First-principles data

When Cs2AsF5 [#107] is calculated with DFT (PBEsol), the static permittivity is 7. When ordered Ca0.25Sr0.75S [#123] ((100) in-plane biaxial strain of +3%) is calculated with r2SCAN+D3(BJ)-ATM, the static permittivity is 12. We ran DFT (PBEsol) on CdSnGeZnO4 [#6] (shear strain of +1.5% between the [010] and [001] directions) (remark: doubtful) and found that its static permittivity is 22. We ran DFT (PBEsol) on diamond (C) ((110) in-plane biaxial strain of -1.5%) and found that its static permittivity is 6. In experiments on unstrained C (Fd-3m), the static permittivity is 5.7 (roughly). We ran DFT (PBEsol) on AlInSc2N4 [#6] (-1% uniaxial strain parallel to [010]) and found that its static permittivity is 13. When Cu2InBTe4 [I-4] is calculated with DFT (PBEsol) (remark: doubtful), the static permittivity is 15. We ran r2SCAN meta-GGA on WCaS4 [#88] (remark: doubtful) and found that its static permittivity is 20. When NaK2RbBr4 [#10] ((001) in-plane biaxial strain of -1.5%) is calculated with r2SCAN meta-GGA, the static permittivity is 6. We ran DFT (PBEsol) on SiO2 [#122] (+3% strain along [110], no Poisson relaxation) and found that its static permittivity is 4. Experiment gives unstrained SiO2 (amorphous, vitreous silica) a static permittivity of 3.75. We ran r2SCAN meta-GGA on MgSnSe3 [R-3] (remark: doubtful) and found that its static permittivity is 18. When CsKRb2Mg4Bi4 [I4mm] (on the lattice of CsKRb2Mg4Sb4) is calculated with r2SCAN meta-GGA (remark: doubtful), the static permittivity is 12. When IrCdAgH6 [#216] is calculated with N12, the static permittivity is 27. When Pb3Ca2BaS6 [#12] is calculated with r2SCAN meta-GGA, the static permittivity is 34. We ran DFT (PBEsol) on SrAg2O2 [#15] and found that its static permittivity is 16. We ran r2SCAN+D3(BJ) on KClF6 [R-3] (+2.25% uniaxial strain along [11-20], other dimensions held) and found that its static permittivity is 11. When AlCsSeS [#40] is calculated with r2SCAN meta-GGA, the static permittivity is 7. We ran r2SCAN meta-GGA on MgZnSSe [R3m] and found that its static permittivity is 8. We ran DFT (PBEsol) on Be5HgCdS7 [#160] and found that its static permittivity is 10. When n = 2 Ruddlesden–Popper Ti2Sr3O7 (shear strain of +2.25% between the [100] and [001] directions) is calculated with DFT (PBEsol), the static permittivity is 127. In the lab, unstrained Ti2Sr3O7 (Ruddlesden-Popper n=2, I4/mmm) shows a static permittivity of 57.9 (ceramic, 300 K, dielectric measurement). We ran r2SCAN meta-GGA on high-temperature hexagonal Al2BaO4 (shear strain of +5.4% between the [1-100] and [0001] directions) and found that its static permittivity is 11. We ran r2SCAN meta-GGA on K3Cs3BrCl2I3 [#8] and found that its static permittivity is 5. When Al3Ag2CuS6 [#5] is calculated with DFT (PBEsol) (remark: doubtful), the static permittivity is 9. We ran DFT (PBEsol) on La2TeSeHF [#44] (remark: doubtful) and found that its static permittivity is 15. We ran r2SCAN meta-GGA on B6Sb5P [P31m] (+3% shear strain between [11-20] and [0001]) (remark: doubtful) and found that its static permittivity is 11. We ran DFT (PBEsol) on SrO3 [#41] (shear strain of +4.5% between the [100] and [010] directions) and found that its static permittivity is 10. We ran r2SCAN meta-GGA on SrBaH3I [#12] (constrained to the BaSrH3Br lattice) and found that its static permittivity is 10. We ran r2SCAN+D3(BJ)-ATM on Ga3AlN4 [R3m] and found that its static permittivity is 9. When Mg3Be2Se5 [#160] is calculated with DFT (PBEsol), the static permittivity is 8. When MgTiSe3 [R-3] (on the lattice of MgSiSe3) is calculated with r2SCAN meta-GGA (remark: doubtful), the static permittivity is 49. We ran DFT (PBEsol) on Sr2AsCl [#166] (remark: doubtful) and found that its static permittivity is 15. We ran r2SCAN+D3(BJ)-ATM on KCN [#59] and found that its static permittivity is 4. In experiments on KCN (Fm-3m), the static permittivity is 6.15 (298 K, at 2 MHz). We ran r2SCAN meta-GGA on Lu2C3N6 [R-3c] (+1.6% uniaxial strain along [1-100], other dimensions held) and found that its static permittivity is 8.